DFT results

DFT (r2SCAN) gives rhombohedral Al5In2P7 (R3m) a hole eff. mass (directional harmonic avg.) of 0.422 m_0.
DFT (r2SCAN) gives monoclinic Ga2InAlSb3As (Cm) a formation energy from the elements of -0.3 eV per atom.
DFT (LDA) predicts that monoclinic Sn2TiWS8 (C2/m) has a calculated band gap of 0.0 eV.
When BaZrO3 (Pm-3m) is measured, the volume is 14.73 Å³/atom (diffraction). rigid-ion Morse (force field) predicts that cubic barium zirconate has a volume of 15 A^3/atom.
rev-vdW-DF2 gives triclinic In2CuAgSeS3 (P1) (remark: doubtful: it includes the strain energy of another functional's geometry) a formation energy referenced to the I-4 phases of AgCuIn2Se4 and AgCuIn2S4 of 1.846 meV atom⁻¹.
hybrid DFT (HSE06) predicts that orthorhombic TaNbTiC3 (Imm2) has a DOS within ~0.2 eV of E_F of 0.249 states/eV per atom.
DFT (r2SCAN) gives In3AlSb2As2 (R3m) a volume of 30 A^3/atom.
MS-B86bl gives tetragonal Al4FeTi3 (P4/mmm) (with the lattice vectors of Mn3FeAl4) (remark: doubtful: a control may not isolate what it is meant to, or may not be quite as described) a DOS within ~0.2 eV of E_F of 0.670 states/eV per atom.
DFT (LDA) predicts that rock-salt BaTe (Fm-3m) (-0.75% biaxial strain in the (001) plane) has an E_strain of 1.496 meV atom⁻¹ and a mean in-plane stress σ_∥ (positive = tensile) of -0.825 GPa.
hybrid DFT (HSE06) predicts that trigonal barium zincate (P3121) (ε_[0001] = -2.4%, uniaxial) has a calculated minimum direct energy gap of 4.056 eV.
PET-OMat-S (machine-learned potential) gives tetragonal Ga2IrRuY (I-4m2) an elastic tensor component C44 of 24.81 GPa, a Poisson's ratio (Hill) of 0.361, a polycrystalline longitudinal sound velocity of 4.340 km/s, a shear sound speed (polycrystalline) of 2.026 km/s and a Debye temperature (elastic) of 258.1 K.
HISS gives rhombohedral Zn4CdSeTe4 (R3m) (ε_biax = -2.4% in the (10-10) plane) a volume of 28 A^3/atom.
Experiment gives BiSBr (Pnma) a smallest direct gap of 1.97 eV (nanostructure, diffuse reflectance). HSE06+D3 gives monoclinic bismuth sulfobromide (P21/m) a calculated minimum direct energy gap of 2.623 eV.
DFT (r2SCAN) gives cubic GaCoFeTi (F-43m) a lattice parameter along the a axis of 5.758 Å, a mass density of 8.086 g/cc and an average distance from each atom to its closest neighbor of 2.493 Å.
DFT (r2SCAN) predicts that InGa4As2Sb3 (R3m) (-1.5% uniaxial strain along [0001]) has a lattice parameter along the a axis of 4.285 Å, a c lattice constant of 51.51 Å, a mass density of 5.528 g/cc, an average distance from each atom to its closest neighbor of 2.552 Å, a shortest In–neighbor distance in the first coordination shell of 2.625 Å and a longest In bond length in the first coordination shell of 2.810 Å.
DFT-PBEsol gives monoclinic sodium diselenide (C2/m) (remark: without LO-TO splitting) a highest-frequency Γ mode without LO–TO splitting of 260 cm^-1.
DFT (LDA) gives LiCNS (R3m) a formation energy from the elements of -0.4 eV per atom.
DFT (r2SCAN) predicts that Li2CuGaF6 (C2/m) has a mass density of 3.803 g/cc, an average distance from each atom to its closest neighbor of 1.870 Å, a lattice parameter along the a axis of 6.279 Å, a b-axis lattice constant of 7.927 Å, a c lattice constant of 5.274 Å and a lattice parameter β (conventional cell) of 119.7 deg.
DFT (LDA) predicts that Ta2NbSiC4 (P3m1) (remark: doubtful: it includes the strain energy of another functional's geometry) has a formation energy from the elements of 0.1 eV per atom.
DFT (r2SCAN) predicts that orthorhombic TlAgS (Pnma) has a volume of 24 A^3/atom.
DFT (r2SCAN) gives cubic GaPdZrMg (F-43m) a DOS within ~0.2 eV of E_F of 0.383 states/eV per atom, a Fermi velocity averaged over the Fermi surface of 5.930 10⁵ m/s, an unscreened plasma energy averaged over polarisation directions of 4.889 eV and a directionally averaged resistivity–mean free path product of 13.92 10⁻¹⁶ Ω m².
In the lab, ZnLi2SiS4 (orthorhombic) shows a band gap of 3.9 eV. B3LYP predicts that ZnLi2SiS4 (Pmn21) has a calculated band gap of 4.5 eV.
DFT (r2SCAN) gives Zr2CoAl8 (P4/mmm) a formation energy from the elements of -0.5 eV per atom.
r²SCAN-L gives monoclinic Ni2PtCoAl8 (C2/m) a volume of 14 A^3/atom.